DFT results

Task: estimate the MACE-MPA-0 (machine-learned potential) result for CsTi2P2 (space group I4/mmm, #139).
Answer: lowest Γ-point phonon frequency excluding acoustic modes (imaginary reported as negative) 67.13 cm-1

Q: What does r²SCAN give for BeCu2 (space group Fd-3m, #227)?
A: The lowest Γ-point phonon frequency excluding acoustic modes (imaginary reported as negative) is -149.5 cm-1.

Q: What does GGA-PBEsol give for CdBe4S5 (space group R3m, #160)?
A: The lowest Γ-point phonon frequency excluding acoustic modes (imaginary reported as negative) is 51.28 cm-1, the mean high-frequency relative permittivity is 5.706 and the zero-frequency electronic refractive index (directional average) is 2.389.

Q: What does BLYP give for LiAg2Al (space group P4/mmm, #123) (+1% biaxial strain in the (001) plane)?
A: The lowest Γ-point phonon frequency excluding acoustic modes (imaginary reported as negative) is 60.85 cm-1.

Q: What does GGA-PBE give for a two-dimensional crystal of manganese(II) bromide (+1% biaxial strain in its plane)?
A: The lowest Γ-point phonon frequency excluding acoustic modes (imaginary reported as negative) is 77.25 cm-1.

Q: What does GGA-PBEsol give for 3C-SiC (space group F-43m) (+3% biaxial strain in the (001) plane)?
A: The lowest Γ-point phonon frequency excluding acoustic modes (imaginary reported as negative) is 747.0 cm-1, the mean high-frequency relative permittivity is 7.216, the zero-frequency electronic refractive index (directional average) is 2.686 and the birefringence n∥ − n⊥ relative to the optic axis is -0.039.
In the lab, unstrained SiC (3C, F-43m) shows an electronic permittivity of 6.52. In the lab, unstrained SiC (α (4H or 6H)) shows a size of the birefringence of 0.043 (single crystal, at 589 nm). In the lab, unstrained SiC (β, F-43m) shows a refractive index of 2.647 (at 589 nm).

Q: What does PET-OMAD-S (machine-learned potential) give for Pb6SSe2Te3 (space group C2/m)?
A: The lowest Γ-point phonon frequency excluding acoustic modes (imaginary reported as negative) is 32.81 cm-1.

Task: estimate the MACE-MPA-0 (machine-learned potential) result for In2GaTlTe6 (space group P-6m2, #187).
Answer: lowest Γ-point phonon frequency excluding acoustic modes (imaginary reported as negative) -85.52 cm-1

Q: What does PET-OMat-S (machine-learned potential) give for Th2Ag (space group I4/mcm)?
A: The lowest Γ-point phonon frequency excluding acoustic modes (imaginary reported as negative) is 47.33 cm-1.

Q: What does r²SCAN give for NiAl2 (space group Immm, #71) (-0.8% biaxial strain in the (001) plane)?
A: The lowest Γ-point phonon frequency excluding acoustic modes (imaginary reported as negative) is 211.0 cm-1.

Task: estimate the PET-OMat-S (machine-learned potential) result for Li2TaPO6 (space group R-3).
Answer: lowest Γ-point phonon frequency excluding acoustic modes (imaginary reported as negative) 142.6 cm-1

Q: What does GGA-PBEsol give for Sc4InN5 (space group C2/m, #12)?
A: The lowest Γ-point phonon frequency excluding acoustic modes (imaginary reported as negative) is 128.2 cm-1, the mean high-frequency relative permittivity is 10.02 and the zero-frequency electronic refractive index (directional average) is 3.165.

Task: estimate the GFN1-xTB (tight binding) result for Al3PAs2 (space group Imm2, #44) (at 1.5 GPa).
Answer: lowest Γ-point phonon frequency excluding acoustic modes (imaginary reported as negative) 63.95 cm-1

Task: estimate the r²SCAN result for mercury telluride (space group P3_221, #154) (at 2 GPa).
Answer: lowest Γ-point phonon frequency excluding acoustic modes (imaginary reported as negative) 25.09 cm-1

Task: estimate the Stillinger-Weber (force field) result for HgZnS2 (space group P3m1) (at 1 GPa).
Answer: lowest Γ-point phonon frequency excluding acoustic modes (imaginary reported as negative) 77.97 cm-1

Q: What does PET-OMat-S (machine-learned potential) give for SnGe (space group C2/m, #12)?
A: The lowest Γ-point phonon frequency excluding acoustic modes (imaginary reported as negative) is 41.16 cm-1.

Task: estimate the PET-OMat-S (machine-learned potential) result for TaNbMoSi6 (space group P2, #3).
Answer: lowest Γ-point phonon frequency excluding acoustic modes (imaginary reported as negative) 140.7 cm-1

Task: estimate the GGA-PBEsol result for lutetium tantalate (space group P-4m2, #115).
Answer: lowest Γ-point phonon frequency excluding acoustic modes (imaginary reported as negative) -144.8 cm-1, mean high-frequency relative permittivity 5.832, zero-frequency electronic refractive index (directional average) 2.415 and birefringence n∥ − n⊥ relative to the optic axis -0.279
Experimentally, LuTaO4 (M'-type fergusonite, P2/a, P2/c) has an electronic permittivity of 4.18 (ceramic, 300 K, infrared reflectivity fit).

Q: What does RPBE give for MgZnBr4 (space group Cmmm, #65)?
A: The lowest Γ-point phonon frequency excluding acoustic modes (imaginary reported as negative) is -50.85 cm-1.

Q: What does MACE-MPA-0 (machine-learned potential) give for Sn2Si3C5 (space group R3m, #160)?
A: The lowest Γ-point phonon frequency excluding acoustic modes (imaginary reported as negative) is 70.09 cm-1.

Q: What does PET-OMAD-S (machine-learned potential) give for Sc3GaAlN5 (space group Cm, #8)?
A: The lowest Γ-point phonon frequency excluding acoustic modes (imaginary reported as negative) is 110.6 cm-1.

Q: What does LDA give for 1T-platinum diselenide (at 2 GPa)?
A: The lowest Γ-point phonon frequency excluding acoustic modes (imaginary reported as negative) is 166.3 cm-1.

Q: What does r²SCAN+rVV10 give for WReS3Te (space group P2_1/m, #11)?
A: The lowest Γ-point phonon frequency excluding acoustic modes (imaginary reported as negative) is 20.18 cm-1.

Q: What does PET-OMat-S (machine-learned potential) give for Ge3Sn3N8 (space group P-6, #174)?
A: The lowest Γ-point phonon frequency excluding acoustic modes (imaginary reported as negative) is -143.2 cm-1.